Computed values

Compound & Symmetry & Functional & Remark & Result & experiment \\
\hline
CsRh3Bi5 & #191 & DFT-r2SCAN & the magnetic order is undecided & largest atom-resolved magnetic moment 0.14 μB; saturation magnetization 0.02 T; absolute value of the spin polarization at EF 62 %; energy advantage of parallel spin alignment over the best alternative arrangement 3 meV per magnetic atom & - \\
MgVN2 & #166 & DFT-r2SCAN & - & largest atom-resolved magnetic moment 0.83 μB; saturation magnetization 0.00 T; absolute value of the spin polarization at EF 0.0 %; energy advantage of parallel spin alignment over the best alternative arrangement -8 meV per magnetic atom & - \\
TlFeSe2 & C2/m & r2SCAN+rVV10 & - & largest atom-resolved magnetic moment 3.24 μB; saturation magnetization 0.00 T; energy advantage of parallel spin alignment over the best alternative arrangement -494 meV per magnetic atom & ordered moment = 2.1 μB (powder, for Fe, neutron diffraction) \\
Gd2SnS2I4 & C2/m & r2SCAN+rVV10 & - & largest atom-resolved magnetic moment 6.96 μB; saturation magnetization 0.00 T; energy advantage of parallel spin alignment over the best alternative arrangement -1.2 meV per magnetic atom & - \\
Li3NbS4 & #221 & DFT-r2SCAN & - & largest atom-resolved magnetic moment 0.27 μB; saturation magnetization 0.04 T; absolute value of the spin polarization at EF 53 % & - \\
ZnFe6O7 & #5 & r2SCAN+U & - & largest atom-resolved magnetic moment 3.42 μB; saturation magnetization 0.00 T; energy advantage of parallel spin alignment over the best alternative arrangement -42 meV per magnetic atom & - \\
Gd3Co7Ni2B6 & #65 & DFT-r2SCAN & the magnetic order is undecided & largest atom-resolved magnetic moment 7.10 μB; saturation magnetization 1.18 T; absolute value of the spin polarization at EF 5 % & - \\
BaLaBi & #139 & r2SCAN+rVV10 & the magnetic order is undecided & largest atom-resolved magnetic moment 0.42 μB; saturation magnetization 0.08 T; absolute value of the spin polarization at EF 45 %; energy advantage of parallel spin alignment over the best alternative arrangement 2 meV per magnetic atom & - \\
Ag2ZnCl6 & #12 & r2SCAN+rVV10 & - & largest atom-resolved magnetic moment 0.37 μB; saturation magnetization 0.00 T; energy advantage of parallel spin alignment over the best alternative arrangement -15 meV per magnetic atom & - \\
YCoH3 & Pm-3m & DFT-r2SCAN & - & largest atom-resolved magnetic moment 0.84 μB; saturation magnetization 0.00 T; absolute value of the spin polarization at EF 0.0 %; energy advantage of parallel spin alignment over the best alternative arrangement -70 meV per magnetic atom & - \\
Ca2NiHg & #225 & DFT-r2SCAN & - & largest atom-resolved magnetic moment 0.39 μB; saturation magnetization 0.00 T; absolute value of the spin polarization at EF 0.0 %; energy advantage of parallel spin alignment over the best alternative arrangement -5 meV per magnetic atom & - \\
VCuBe4 & F-43m & DFT-r2SCAN & - & largest atom-resolved magnetic moment 2.01 μB; saturation magnetization 0.00 T; absolute value of the spin polarization at EF 0.0 %; energy advantage of parallel spin alignment over the best alternative arrangement -11.3 meV per magnetic atom & - \\
T′-Sm2CuO4 & #139 & DFT-r2SCAN & 4f moments left out & largest atom-resolved magnetic moment 0.48 μB; saturation magnetization 0.00 T; energy advantage of parallel spin alignment over the best alternative arrangement -47 meV per magnetic atom & ordered moment = 0.37 μB (layered cuprate, for Sm) \\
LuMnC2 & #62 & DFT-r2SCAN & - & largest atom-resolved magnetic moment 2.01 μB; saturation magnetization 0.00 T; absolute value of the spin polarization at EF 0.0 %; energy advantage of parallel spin alignment over the best alternative arrangement -43 meV per magnetic atom & - \\
Cs2Nb3Sn5I & #187 & DFT-r2SCAN & the magnetic order is undecided & largest atom-resolved magnetic moment 0.10 μB; saturation magnetization 0.01 T; absolute value of the spin polarization at EF 3 %; energy advantage of parallel spin alignment over the best alternative arrangement 3 meV per magnetic atom & - \\
V3Fe5H & P4/mmm & DFT-r2SCAN & - & largest atom-resolved magnetic moment 2.83 μB; saturation magnetization 1.26 T; absolute value of the spin polarization at EF 15 %; energy advantage of parallel spin alignment over the best alternative arrangement 76 meV per magnetic atom & - \\
Ni3FeO4 & #12 & r2SCAN+U & - & largest atom-resolved magnetic moment 3.39 μB; saturation magnetization 0.31 T; energy advantage of parallel spin alignment over the best alternative arrangement -93 meV per magnetic atom & - \\
LuCrC2 & #62 & DFT-r2SCAN & - & largest atom-resolved magnetic moment 0.80 μB; saturation magnetization 0.19 T; absolute value of the spin polarization at EF 1 %; energy advantage of parallel spin alignment over the best alternative arrangement 8 meV per magnetic atom & - \\
Ba6Ge & P-31m & DFT-r2SCAN & - & largest atom-resolved magnetic moment 0.26 μB; saturation magnetization 0.05 T; absolute value of the spin polarization at EF 67 % & - \\
NaMnSb & #129 & DFT-r2SCAN & - & largest atom-resolved magnetic moment 4.30 μB; saturation magnetization 0.00 T; energy advantage of parallel spin alignment over the best alternative arrangement -254.8 meV per magnetic atom & ordered moment = 4.08 μB (for Mn, at 24 K, by neutron diffraction) \\
Ba2N3 & P-1 & r2SCAN+rVV10 & - & largest atom-resolved magnetic moment 0.10 μB; saturation magnetization 0.02 T; absolute value of the spin polarization at EF 11 %; energy advantage of parallel spin alignment over the best alternative arrangement 23 meV per magnetic atom & - \\
CaAuGe & #194 & DFT-r2SCAN & - & largest atom-resolved magnetic moment 0.14 μB; saturation magnetization 0.08 T; absolute value of the spin polarization at EF 5 %; energy advantage of parallel spin alignment over the best alternative arrangement 5.7 meV per magnetic atom & - \\
Cs2ReI6 & Fm-3m & r2SCAN+rVV10 & - & largest atom-resolved magnetic moment 2.12 μB; saturation magnetization 0.00 T; energy advantage of parallel spin alignment over the best alternative arrangement -16 meV per magnetic atom & - \\
cubic SrIrO3 & - & DFT-r2SCAN & - & largest atom-resolved magnetic moment 0.39 μB; saturation magnetization 0.00 T; absolute value of the spin polarization at EF 0.0 %; energy advantage of parallel spin alignment over the best alternative arrangement -8 meV per magnetic atom & - \\
η-carbide W3Mn3C & - & DFT-r2SCAN & - & largest atom-resolved magnetic moment 2.91 μB; saturation magnetization 0.40 T; absolute value of the spin polarization at EF 9 % & - \\
Mn3As2 & #224 & r2SCAN+rVV10 & - & largest atom-resolved magnetic moment 3.96 μB; saturation magnetization 0.00 T; energy advantage of parallel spin alignment over the best alternative arrangement -363 meV per magnetic atom & Mn3As2 (C2/m): ordered moment = 4.48 μB (for Mn, give or take 0.13, the largest of four Mn sites, at 3 K, by neutron diffraction, on a powder), net moment = 0.198 μB/atom (in a field of 10 kOe, at a low temperature, by magnetometry, on a powder) \\
Lu2FeCF2 & Immm & r2SCAN+rVV10 & - & largest atom-resolved magnetic moment 1.85 μB; saturation magnetization 0.00 T; absolute value of the spin polarization at EF 0.0 %; energy advantage of parallel spin alignment over the best alternative arrangement -231.5 meV per magnetic atom & - \\
La2ThBe3Si3 & #194 & r2SCAN+rVV10 & - & largest atom-resolved magnetic moment 0.05 μB; saturation magnetization 0.02 T; absolute value of the spin polarization at EF 5 % & - \\
ZrTi3Hg5 & I4mm & DFT-PBEsol & the magnetic order is undecided & largest atom-resolved magnetic moment 0.59 μB; saturation magnetization 0.00 T; absolute value of the spin polarization at EF 0.0 %; energy advantage of parallel spin alignment over the best alternative arrangement -2 meV per magnetic atom & - \\
YbNiBN & #129 & DFT-r2SCAN & the magnetic order is undecided & largest atom-resolved magnetic moment 0.34 μB; saturation magnetization 0.00 T; absolute value of the spin polarization at EF 0.0 %; energy advantage of parallel spin alignment over the best alternative arrangement -4 meV per magnetic atom & - \\
β-MnO2 & P42/mnm & r2SCAN+U & - & largest atom-resolved magnetic moment 2.52 μB; saturation magnetization 0.00 T; energy advantage of parallel spin alignment over the best alternative arrangement -31 meV per magnetic atom & ordered moment = 2.34 μB (for Mn) \\
CrF3 & R-3c & r2SCAN+rVV10 & - & largest atom-resolved magnetic moment 2.37 μB; saturation magnetization 0.00 T; energy advantage of parallel spin alignment over the best alternative arrangement -9 meV per magnetic atom & ordered moment = 3 μB (rhombohedral VF3 type, for Cr, neutron diffraction) \\